Computed values

At the LDA level, K2AuInI6 [P4/mmm] (remark: doubtful) shows a DOS within ~0.2 eV of E_F of 0.114 states/eV per atom.
At the r2SCAN level, WRuIrCo [Pmmm] (on the lattice of NbRuIrCo) shows a DOS within ~0.2 eV of E_F of 0.469 states/eV per atom, an average band velocity magnitude at E_F of 4.954 10⁵ m/s and a largest on-site spin moment of 0.000 μB.
According to PBE, Co3Ag3Sn2 [Pmm2] has a DOS within ~0.2 eV of E_F of 1.036 states/eV per atom, a spin polarization around the Fermi energy of -60.80 % and a largest on-site spin moment of 1.414 μB.
At the PBE level, fcc Ni shows a DOS within ~0.2 eV of E_F of 1.703 states/eV per atom, an average band velocity magnitude at E_F of 2.821 10⁵ m/s, a spin polarization around the Fermi energy of -79.53 % and a largest on-site spin moment of 0.613 μB. In the lab, it shows an ordered moment of 0.6 μB (for Ni, reduced to saturation at 0 K).
According to PBE+D3(BJ), TaMoS4 [P-6m2] (-2% biaxial strain in the (0001) plane) has a DOS within ~0.2 eV of E_F of 0.385 states/eV per atom, an elastic strain energy of 13.39 meV/atom and an average of the two in-plane principal stresses (tension taken as positive) of -5.901 GPa.
According to PBE, Bi2WTe6 [R-3] (P = 1.5 GPa) has a DOS within ~0.2 eV of E_F of 0.549 states/eV per atom.
According to r2SCAN+rVV10, GeSb2Se2Te2 [R-3m] (remark: doubtful) has a DOS within ~0.2 eV of E_F of 0.062 states/eV per atom.
At the PBE level, an atomically thin sheet of SnHgTeSe (in-plane uniaxial ε = -1.5%, ⊥ shortest lattice translation) (remark: doubtful: the k-mesh, or the interpolation on it, may be too coarse) shows a DOS within ~0.2 eV of E_F of 0.424 states/eV per atom.